DFT results

Compound & Space group & Theory & Volume per atom [Å3/atom] & experimental value \\
\hline
β-Ag2Te & P21/c & r2SCAN meta-GGA & 23 & volume = 22.61 Å³/atom (diffraction) \\